1. β-InSe (P63/mmc), +1% uniaxial strain along [11-20]: LDA+SOC (remark: doubtful: the gap is so narrow that the bands may be crossed or inverted) calculated Eg^dir 0.133 eV [measured: InSe (P63/mmc): band gap 1.34 eV (as the energy of the lowest free exciton, at 17 K, by optical absorption, on a single crystal)]
2. V₇Cr (I4/mmm, #139), ε_biax = +3% in the (001) plane: DFT-HSE06 electronic DOS in a window of about ±0.2 eV centered on the Fermi energy 0.922 states/eV per atom, strain energy Es 4.426 meV per atom, average of the two in-plane principal stresses (tension taken as positive) 2.790 GPa
3. K₃In₂Br₅ (I4/mmm, #139): DFT-HSE06 calculated Eg^dir 2.411 eV
4. GeSi₃ (P4̄m2, #115), ε_biax = -0.75% in the (001) plane: optPBE-vdW strain energy Es 1.208 meV per atom, average of the two in-plane principal stresses (tension taken as positive) -1.197 GPa
5. BaCa3Ge8 (R32), -1.5% uniaxial strain along [0001]: DFT (LDA) strain energy Es 1.423 meV per atom, uniaxial stress (+ tensile, − compressive) -1.260 GPa
6. MnAl (manganese aluminum) (Pm3̄m, #221), ε_biax = -1% in the (111) plane: DFT-HSE06 electronic DOS in a window of about ±0.2 eV centered on the Fermi energy 0.314 states/eV per atom, spin polarization P close to the Fermi level -54.83 %, largest atomic spin magnetic moment 3.885 μB, average of the two in-plane principal stresses (tension taken as positive) -2.882 GPa [measured: unstrained MnAl (τ, P4/mmm): ordered moment 1.94 μB (for Mn)]
7. TaV₂Si₆ (C222, #21): OFR2 (remark: doubtful: it includes the strain energy of another functional's geometry) formation energy per atom -0.42 eV atom⁻¹
8. InAl₄As₄Sb (Imm2, #44): DFT (LDA) electron effective mass m* 0.09 m_e
9. La₃ZnIn₂ (P4/mmm, #123): DFT-r2SCAN average volume per atom 29.4 Å³ per atom
10. CuInSnTe₄ (I4̄, #82): DFT-HSE06 average volume per atom 33.8 Å³ per atom
11. Mg₂SeTe (I4̄2d, #122), ε_biax = -1.5% in the (100) plane: DFT-r2SCAN calculated Eg^dir 3.022 eV
12. Cd₂YSbO₆ (R3, #146): DFT-r2SCAN average volume per atom 13.2 Å³ per atom
13. MgS₂O₆ (R3, #146): PBEsol+D3(BJ) formation energy per atom -1.72 eV atom⁻¹
14. W₂TaAl (P4₂/mmc, #131): PET-OMAD-S (machine-learned potential) shear modulus (VRH average) 108.1 GPa, isotropic Young's modulus in the Voigt–Reuss–Hill (VRH) scheme 278.5 GPa, C11 428.7 GPa, C12 125.7 GPa, C13 117.9 GPa, C33 393.7 GPa
15. Ag2HfSe3 (Imm2): MACE-MPA-0 (machine-learned potential) (remark: without LO-TO splitting) highest optical phonon frequency at Γ 237 1/cm
16. VPd₂Al (Fm3̄m, #225): DFT-PBEsol (remark: not the ground state) formation energy per atom -0.44 eV atom⁻¹